| Compound | Symmetry | System | Theory | Remark | Result | measured |
|---|---|---|---|---|---|---|
| AlSb | F-43m | - | PET-OMAD-S (machine-learned potential) | - | volume 29.2 Å³/atom | volume = 28.86 Å³/atom (diffraction) |
| InGaAsBi | R3m, No. 160 | - | r2SCAN | - | volume 30.2 Å³/atom | - |
| TaTiC2 | P4/mmm, No. 123 | V_C^0 (next to 4 Ta and 2 Ti), 32-atom cell, μ_i = μ_i(pure element) | r2SCAN+rVV10 | doubtful: it includes the strain energy of another functional's geometry | defect formation energy 1.02 eV | - |
| Ga3AlO6 | R3, No. 146 | V_Ga^0 (site 3 of 3), 40-atom cell, μ_i = μ_i(pure element) | SevenNet-0 (machine-learned potential) | - | defect formation energy 8.49 eV | - |
| LiInTe2 | P3m1, No. 156 | V_In^0, supercell size: 36 atoms | r2SCAN0 | doubtful | net spin moment of the cell 1 μB; largest spin moment on one atom 0.112 μB | - |
| KPb | P4/mmm | - | r2SCAN | - | density of states within about 0.4 eV of the Fermi level 0.662 states/eV per atom | - |
| AlBNSb | R3m, No. 160 | - | PBEsol | - | calculated band gap 0.00 eV | - |
| ZrNb2 | P-6m2, No. 187 | - | LDA | - | density of states within about 0.4 eV of the Fermi level 1.274 states/eV per atom | - |
| PtNi3Si4 | Pm | neutral Si-on-Ni antisite (site 2 of 3), 32-atom cell | PBEsol | - | mean outward shift of the defect site's first shell of neighbours 0.055 Å; largest shift of a host atom 0.156 Å | - |
| As2Se3 | C2/m, No. 12 | sheet, 2 layers thick | PET-OMAD-S+D3(BJ) (machine-learned potential) | - | cleavage energy 0.84 J/m2 | - |
| In5P4As | Imm2, No. 44 | (100) surface plane, film thickness 8.5 Å | MACE-MPA-0+D3(BJ) (machine-learned potential) | - | surface energy 0.73 J/m2 | - |
| RhCo | C2/m | (100) surface, 4.2 Å film | PBEsol | - | surface energy 2.30 J/m2 | - |